Simulation summary

| crystal | space group | case | experiment | method | remark | result |
|---|---|---|---|---|---|---|
| Li2GaAlO4 | #82 | - | - | PET-MAD-S 1.6 (machine-learned potential) | - | shear modulus (Hill average) 53.57 GPa; Young's modulus (Hill average) 136.6 GPa; elastic constant C11 134.1 GPa; elastic constant C12 72.33 GPa; elastic constant C13 88.87 GPa; elastic constant C33 152.0 GPa |
| wurtzite BeO | P63mc | -2% biaxial strain in the (10-10) plane | unstrained BeO (bromellite (wurtzite type), P63mc): refractive index 1.719 (at 589 nm); unstrained BeO (wurtzite, P63mc): exciton binding energy 175 meV | HSE06+BSE | - | binding energy of the lowest direct exciton 0.675 eV; energy of the lowest bright exciton 9.197 eV; refractive index at 589 nm with excitons 1.787 |
| beta-WP2 | - | - | band gap 0 eV (a metal, no gap) | HSEsol+SOC | - | calculated band gap 0.00 eV |
| Pd2Cu2InSn | #107 | - | - | MACE-MPA-0 (machine-learned potential) | - | energy of formation -0.27 eV/atom |
| CuAg3 | #221 | on the lattice of PdAg3 | - | DFT-r2SCAN | doubtful | mean Fermi velocity 10.21 10⁵ m/s |
| BaZnGa | #12 | - | - | DFT-PBEsol | - | longitudinal speed of sound in a polycrystal 3.058 km/s; transverse speed of sound in a polycrystal 1.688 km/s; elastic Debye temperature 193.1 K |
| ZrTeS4 | #10 | - | - | DFT (LDA) | - | hole mass (harmonic mean over directions) 0.197 m_e; shear modulus (Hill average) 27.35 GPa; Young's modulus (Hill average) 67.26 GPa; Poisson's ratio (Hill average) 0.230 |
| IrAl5 | #47 | +0.8% biaxial strain in the (010) plane | - | DFT-r2SCAN | - | volume 15.0 Å³/atom |
| Mg2InN | R-3m | - | - | SevenNet-l3i5 (machine-learned potential) | - | shear modulus (Hill average) 25.46 GPa; Young's modulus (Hill average) 66.86 GPa; elastic constant C11 153.1 GPa; elastic constant C12 56.73 GPa; elastic constant C13 20.66 GPa; elastic constant C33 77.54 GPa |
| In2YSi2 | #139 | - | - | vdW-DF2 | doubtful: it includes the strain energy of another functional's geometry | energy of formation 0.22 eV/atom |
| CaVSb2 | R3m | - | - | DFT-PBEsol | doubtful: it relaxed to a cell whose proportions differ from the given one's by over 8% | elastic constant C12 47.73 GPa; elastic constant C13 58.69 GPa; elastic constant C33 75.44 GPa; elastic constant C44 41.41 GPa; largest spin moment on one atom 1.609 μB; Poisson's ratio (Hill average) 0.383 |
| anti-La2O3-type Mg3Sb2 | - | - | - | DFT-r2SCAN | without LO-TO splitting | top optical phonon 251 cm-1 |
| La2O2Se | I4/mmm | +0.5% biaxial strain in the (001) plane | - | MS1 | - | calculated band gap 2.97 eV |
| K2Tl2Se3S | Fmm2 | - | - | DFT-PBEsol | - | energy of formation -0.64 eV/atom |
| Na2LiN9 | #12 | - | - | DFT-r2SCAN | - | mean electronic relative permittivity 2.447; long-wavelength refractive index (mean over directions) 1.564 |
| HfGaSe | #129 | - | - | DFT-PBEsol | - | energy of formation -0.91 eV/atom |
| Cd2Hg2ZnS5 | #160 | - | - | Stillinger-Weber (force field) | - | lowest optical phonon at the zone centre (negative if imaginary) 39.32 cm⁻¹ |
| Tl2Ga2AlAs5 | #160 | - | - | r2SCAN+SOC | - | density of states within about 0.2 eV of the Fermi level 0.015 states/eV per atom |
| Ir2Ni | #71 | - | - | AM05 | - | calculated band gap 0.00 eV |
| Co4HfNbSi4 | #65 | +0.8% uniaxial strain along [100] | - | DFT-HSE06 | - | volume 12.7 Å³/atom |
| HfAsSb | #129 | - | - | DFT-r2SCAN | - | density of states within about 0.2 eV of the Fermi level 0.296 states/eV per atom |
| ilmenite-type MnNiO3 | - | - | MnNiO3 (rhombohedral, R-3): band gap 2.2 eV (nanostructure, UV-visible absorption) | ωB97X | - | calculated band gap 8.24 eV |
| CaScTaPt2 | #119 | - | - | PET-MAD-S 1.6 (machine-learned potential) | - | elastic constant C44 36.67 GPa; Poisson's ratio (Hill average) 0.335; longitudinal speed of sound in a polycrystal 3.988 km/s; transverse speed of sound in a polycrystal 1.987 km/s; elastic Debye temperature 238.4 K |
| MgLaPd2Al | I-4m2 | - | - | DFT-PBEsol | - | volume 20.1 Å³/atom |